How well do first-principles methods describe GaC4N2H4Cl3 (C2/c)?

### Volume
| source | value | notes |
|---|---|---|
| r2SCAN+rVV10 | 13.91 Å³/atom | calculated |
| expt. | 14.27 Å³/atom | 123 K, diffraction |